Q: What does PBEsol give for Ni3InGa2 (P212121)?
A: The formation energy per atom is -0.29 eV atom⁻¹.

Task: estimate the HSEsol result for monoclinic BaHfIrLaS₆ (P2₁, No. 4).
Answer: formation energy per atom -1.72 eV atom⁻¹

Task: estimate the r²SCAN+U result for monoclinic Nb₄O₁₁Ti₂V₄ (C2/m, No. 12).
Answer: formation energy per atom -2.38 eV atom⁻¹

Task: estimate the r²SCAN+U result for monoclinic O₃V₂.
Answer: formation energy per atom -2.52 eV atom⁻¹
Experimentally, O3V2 (R-3c) has a formation enthalpy of -1219.4 kJ/mol, or -2.5276 eV/atom (298 K).

Task: estimate the HSE06+D3 result for tetragonal Ga₂Se₅ (I4/m, No. 87).
Answer: formation energy per atom -0.46 eV atom⁻¹

Q: What does r²SCAN+rVV10 give for monoclinic K₂OS₂Ti (P2₁/c, No. 14)?
A: The formation energy per atom is -2.02 eV atom⁻¹.

Q: What does r²SCAN give for trigonal Cs₂H₃Rb (P3̄m1, No. 164)?
A: The formation energy per atom is -0.23 eV atom⁻¹.

Q: What does HSE06 give for hexagonal NY (P6₃/mmc, No. 194)?
A: The formation energy per atom is -1.60 eV atom⁻¹.
Measurements on NY (fcc, Fm-3m) find a formation enthalpy of -71.5 kcal/mol (298 K).

Task: estimate the r²SCAN result for orthorhombic Ba₃C₂Si₄ (Ibam, No. 72).
Answer: formation energy per atom -0.35 eV atom⁻¹

Q: What does LDA give for U8TiMo2Ru (Pmmm)?
A: The formation energy per atom is -0.07 eV atom⁻¹.

Q: What does r²SCAN+rVV10 give for orthorhombic BiO₆P₂ (Ccce, No. 68)?
A: The formation energy per atom is -2.07 eV atom⁻¹.

Q: What does r²SCAN give for Mg3Al13O2 (P4mm)?
A: The formation energy per atom is -0.61 eV atom⁻¹.

Q: What does r²SCAN+U give for orthorhombic Cu₂O₅Y₂ (Pna2₁, No. 33)?
A: The formation energy per atom is -2.54 eV atom⁻¹.
As measured, it has a formation enthalpy of -2210 kJ/mol (powder, 298.15 K).

Q: What does r²SCAN+rVV10 give for Y3GeSe2 (Immm)?
A: The formation energy per atom is -1.84 eV atom⁻¹.

Q: What does rev-vdW-DF2 give for trigonal In₂Sn (P3̄m1, No. 164)?
A: The formation energy per atom is 0.01 eV atom⁻¹.

Task: estimate the vdW-DF-cx result for Ta3SeS8 (P21/m).
Answer: formation energy per atom -0.87 eV atom⁻¹

Task: estimate the r²SCAN+rVV10 result for W2SiTeSe5 (P2).
Answer: formation energy per atom -0.45 eV atom⁻¹

Q: What does r²SCAN give for tetragonal Ge₂Sr (I4₁/amd, No. 141)?
A: The formation energy per atom is -0.53 eV atom⁻¹.

Q: What does r²SCAN+rVV10 give for triclinic Cs₃F₁₆O₂P₃ (P1̄, No. 2)?
A: The formation energy per atom is -2.85 eV atom⁻¹.

Task: estimate the r²SCAN result for rhombohedral CoGaSe₈V₃ (R3m, No. 160).
Answer: formation energy per atom -0.80 eV atom⁻¹

Task: estimate the r²SCAN result for orthorhombic Mg₂O₄Pb (Imma, No. 74).
Answer: formation energy per atom -2.09 eV atom⁻¹

Q: What does HSE06 give for Ba3Ir2O9 (P-6m2)?
A: The formation energy per atom is -1.66 eV atom⁻¹.

Q: What does HSE06+D3 give for dry ice (CO₂)?
A: The formation energy per atom is -1.34 eV atom⁻¹.

Q: What does r²SCAN give for tetragonal Cu₃O (P4₂/nnm, No. 134)?
A: The formation energy per atom is -0.28 eV atom⁻¹.